Task: estimate the HSE06 hybrid DFT result for orthorhombic Al2Ga2NAs3 (Pmm2, #25).
Answer: calculated smallest direct gap 0.910 eV

Q: What does DFT (PBEsol) give for tetragonal Cd2SnSiAs4 (I-4, #82)?
A: The Debye temperature from elastic constants is 252.6 K.

Q: What does HSE06 hybrid DFT give for cubic iron(II,III) oxide (at p = 10 GPa) (remark: doubtful: the run may have ended in a false, metastable or unconverged electronic or spin state)?
A: The magnetization M is 2.0 μ_B/atom.
In the lab, Fe3O4 (inverse spinel, Fd-3m) at ambient pressure shows a saturation moment per atom of 0.586 μB (low temperature).

Q: What does rVV10 give for monoclinic TiSn3Se8 (P2/m, #10)?
A: The electronic DOS in a window of about ±0.4 eV centered on the Fermi energy is 0.360 states/eV per atom, the polycrystalline shear modulus in the Voigt-Reuss-Hill approximation is 15.11 GPa, the modulus of elasticity (Hill average) is 39.86 GPa and the ν_VRH is 0.319.

Q: What does DFT (PBEsol) give for cubic NaLiO (F-43m, #216) (remark: without LO-TO splitting)?
A: The highest optical phonon frequency at Γ is 370 cm⁻¹.

Q: What does Stillinger-Weber (force field) give for rhombohedral HgZn3SeTe3 (R3m, #160) (at p = 2 GPa)?
A: The lowest zone-center optical phonon frequency (negative if imaginary) is 35.62 cm⁻¹.

Task: estimate the DFT (PBEsol) result for trigonal ZrW5N6 (P-3m1, #164).
Answer: electronic DOS in a window of about ±0.4 eV centered on the Fermi energy 0.580 states/eV per atom

Task: estimate the DD-RSH-CAM result for monoclinic Ga2SeTe2 (Cc, #9).
Answer: calculated energy gap 2.2 eV
In experiments on Ga2SeTe2 (defect zincblende, vacancies without long-range order, F-43m), the band gap is 1.27 eV (optical transmission and reflectance).

Q: What does SCAN+rVV10 give for cubic Zr6PtIn (Pm-3, #200)?
A: The formation enthalpy is -0.5 eV/atom.

Task: estimate the vdW-DF-cx result for monoclinic Mg2NiN2 (C2/m, #12) ((001) biaxial strain, ε = +3%) (remark: doubtful: it relaxed to a cell whose proportions differ from the given one's by over 8%).
Answer: strain-induced change in total energy 15.62 meV per atom and mean biaxial stress (tension positive) 6.720 GPa

Task: estimate the DFT-LDA result for orthorhombic Ru2Ir2Co (Immm, #71).
Answer: electronic DOS in a window of about ±0.2 eV centered on the Fermi energy 1.144 states/eV per atom, spin polarization near EF 2.44 % and maximum spin magnetic moment on a single atom 0.394 Bohr magnetons

Q: What does DFT (PBEsol) give for tetragonal Zr2As (I4/mmm, #139) (+2% uniaxial deformation along [001])?
A: The electronic DOS in a window of about ±0.2 eV centered on the Fermi energy is 0.596 states/eV per atom, the strain-induced change in total energy is 5.162 meV per atom and the longitudinal stress in uniaxial tension (+) or compression (−) is 4.142 GPa.